Computed values

crystal & space group & case & method & remark & total magnetic moment per atom [μB per atom] & measured \\
\hline
TiPtSe$_{2}$Te$_{2}$ & P$\bar{3}$m1 & at 3 GPa & WC & - & 0.05 & - \\
Mn2IrCoGe2 & P-6m2 & +2% biaxial strain in the (0001) plane & LDA & - & 0.98 & - \\
NbMoCo$_{10}$ & R$\bar{3}$ & - & PW91 & - & 0.80 & - \\
VSiC$_{2}$ & Pm & - & PBEsol & - & 0.04 & - \\
BaPbCrNbO$_{6}$ & F$\bar{4}$3m & - & r2SCAN & - & 0.30 & - \\
PdNi$_{2}$ & P$\bar{3}$m1 & - & r2SCAN & - & 0.62 & - \\
CuAs2O4 & P42/mbc & - & PBEsol & - & 0.14 & net moment = 0.15 μB/atom (at 1.85 K, by SQUID magnetometry, on randomly oriented crystals) \\
gamma′-Fe$_{3}$NiN & - & - & r2SCAN & - & 1.72 & saturation moment per atom = 1.43 μB (powder) \\
Ba$_{2}$HgFeS$_{4}$ & P4/mmm & biaxially strained by -0.5% in the (110) plane & HSEsol & - & 0.46 & - \\
Pb2V2Te5 & P-3m1 & - & r²SCAN+rVV10 & - & 0.47 & - \\
ordered MnSe$_{0.5}$Te$_{0.5}$ & R3m & opposite spins on successive (10$\bar{1}$0) layers & PBEsol & - & 0.00 & - \\
Ni & - & biaxially strained by +1.5% in the (111) plane & PBEsol & doubtful & 0.61 & unstrained Ni (Fm-3m): saturation moment per atom = 0.605 μB (0 K, absolute saturation) \\
TiFe$_{6}$Ge$_{6}$ & P6/mmm & - & PBEsol & - & 0.81 & - \\
A-site-ordered perovskite GdMn$_{4}$Cu$_{3}$O$_{12}$ & - & - & PBE+U & - & 0.37 & - \\
CoAg & P3m1 & biaxially strained by -1.5% in the (0001) plane & PBEsol & - & 0.84 & - \\
CoCu$_{2}$Al & P4mm & - & PW91 & - & 0.05 & - \\
hexagonal Gd$_{2}$O$_{3}$ & - & uniaxial [1$\bar{1}$00] strain of -4.5% & HSE06+D3(BJ) & - & 2.80 & - \\
Fe$_{2}$CoCu & P2/m & (001) in-plane biaxial strain of +3.6%, no out-of-plane cell relaxation & LDA & - & 1.73 & - \\
NiPS$_{3}$ & C2/m & biaxially strained by -0.75% in the (001) plane & r²SCAN0 & - & 0.00 & - \\
Fe2RhCo & Cmmm & - & LDA & - & 2.06 & - \\
CdCl2-type NiCl$_{2}$ & R$\bar{3}$m & (0001) in-plane biaxial strain of +2%, no out-of-plane cell relaxation & LDA (VWN) & - & 0.67 & - \\
RhCoPtAl$_{3}$ & P4mm & - & r2SCAN & - & 0.16 & - \\
Bi$_{2}$FeScO$_{6}$ & R3 & with the lattice vectors of Bi$_{2}$FeAlO$_{6}$ & LDA+U & - & 0.50 & - \\
Cd$_{2}$MnGeO$_{5}$ & P4/nmm & - & PBE+U & - & 0.00 & - \\
CrNiTe$_{2}$ & P$\bar{3}$m1 & uniaxial [11$\bar{2}$0] strain of +3% & PBE & - & 0.68 & - \\
NdSn2Pb & P4/mmm, #123 & - & PBE & - & 0.89 & - \\
IrRhCo2 & R-3m & +1.5% shear strain between [0001] and [1-100] & vdW-DF2 & - & 1.18 & - \\
CoCu$_{2}$Sn & P4mm & - & r2SCAN & - & 0.26 & - \\
Li$_{4}$MoFe$_{3}$P$_{4}$ & Amm2 & biaxially strained by -3% in the (100) plane & LDA & - & 0.17 & - \\
MnFeAlSb & P21 & +3% uniaxial strain along [001] & PBE & - & 0.86 & - \\
TiHf$_{2}$NbO$_{8}$ & C2/m & - & BLYP & - & 0.08 & - \\
SbNi$_{3}$O$_{6}$ & R3 & - & PBE+U & - & 0.50 & - \\